Simulation summary

| Crystal | Symmetry | Method | Result | lab value |
|---|---|---|---|---|
| cesium lutetium selenide (CsLu7Se11) | No. 64 | r2SCANh | unit cell dimension a 15.989 Å; lattice parameter b 13.896 Å; cell parameter along the c axis 19.572 Å | a = 15.849, b = 13.858, c = 19.509 Å (293 K, diffraction, on the paper's own axes) |
| CeB4 | P4/mbm | PBE+D3 | net spin moment 0.00 μ_B/atom | - |